A freestanding sheet of germanium monosulfide (isotropic in-plane strain of -3%) was studied in PBE, where its calculated direct gap Eg,dir equals 1.656 eV.
GeSi3 (space group P2/m, No. 10) (+0.8% biaxial strain parallel to (001)) was studied in PBEsol, where its cell length a equals 6.441 Å, its b-axis lattice constant equals 3.909 Å, its unit-cell parameter c equals 6.667 Å, its ρ equals 3.104 g/cc, its mean nearest-neighbour distance equals 2.366 Å and its shortest Ge–neighbor distance in the first coordination shell equals 2.397 Å.
Within CHGNet 0.3.0+D3(BJ) (machine-learned potential), rhombohedral BTO (+0.8% uniaxial strain parallel to [0001]) is found to have a strain-induced change in total energy of 0.593 meV/atom and an applied uniaxial stress (σ > 0 for tension) of 1.800 GPa.
Within revTPSS, PtNi3GeSi3 (space group Pm) is found to have a density of states N(E) averaged over approximately EF ± 0.2 eV of 0.294 states/eV per atom.
CaMg2As2 (space group P-3m1) was studied in PET-OMAD-S (machine-learned potential), where its isotropic shear modulus μ (Hill approximation) equals 36.05 GPa, its E_Hill equals 87.40 GPa, its C11 equals 102.5 GPa, its C12 equals 34.74 GPa, its C13 equals 25.73 GPa and its C33 equals 82.46 GPa.
CoAg2Al5 (space group P-3m1, No. 164) was studied in PET-OMat-S (machine-learned potential), where its volume per atom equals 15.6 Å³/atom.
Within r2SCAN, Ta5VN6 (space group P-6, No. 174) (-0.5% uniaxial strain parallel to [1-100]) is found to have a density of states N(E) averaged over approximately EF ± 0.4 eV of 0.155 states/eV per atom, a strain-induced change in total energy of 0.423 meV/atom and an applied uniaxial stress (σ > 0 for tension) of -2.230 GPa.
Within HSE06, InTe (space group P63/mmc) (-3.6% biaxial strain in the (0001) plane, other dimensions held) is found to have a calculated direct gap Eg,dir of 1.460 eV. In the lab, InTe (P63/mmc) shows a band gap of 2.1 eV (film, 1 layer, scanning tunnelling spectroscopy).
Within PBE, GaAl2P2As (space group Cm, No. 8) ((001) biaxial strain, ε∥ = +3%, ε⊥ = 0) is found to have a strain-induced change in total energy of 21.24 meV/atom and an average in-plane stress (tensile positive) of 4.954 GPa.
Within rev-vdW-DF2, Cu2AsCl (space group P4mm, No. 99) is found to have a cell length a of 3.551 Å, a unit-cell parameter c of 5.970 Å, a ρ of 5.238 g/cc and a mean nearest-neighbour distance of 2.457 Å.
cristobalite-type boron phosphate (+0.8% biaxial strain parallel to (001)) was studied in PBEsol, where its strain perpendicular to the (001) plane equals -0.435 %.
CsNC (space group Amm2, No. 38) (using the CsNO cell parameters) was studied in HSE03, where its calculated E_gap equals 5.10 eV.
Within GFN1-xTB (tight binding), AlB5N6 (space group P-62m, No. 189) (-3% uniaxial strain parallel to [1-100]) (remark: doubtful) is found to have an electron effective mass m* of 1.21 m_0.
Within LDA, Sc3LaB (space group Pm-3m, No. 221) is found to have a volume per atom of 21.3 Å³/atom.
ScGaAl2N4 (space group Pm, No. 6) (+1.5% biaxial strain parallel to (010)) was studied in PBEsol, where its strain-induced change in total energy equals 5.394 meV/atom and its average in-plane stress (tensile positive) equals 4.979 GPa.
Ta3WMo2 (space group Amm2, No. 38) (under uniaxial strain of -2.25% in the [010] direction, other dimensions fixed) was studied in PBEsol, where its density of states N(E) averaged over approximately EF ± 0.2 eV equals 0.643 states/eV per atom, its strain-induced change in total energy equals 9.216 meV/atom and its applied uniaxial stress (σ > 0 for tension) equals -7.973 GPa.